DFT results

Measurements on Fe3C (Pnma) find a volume of 9.68 Å³/atom (180 K, diffraction). Within r2SCAN, Fe₃C in R3̄c is found to have an average volume per atom of 10.2 Å3/atom.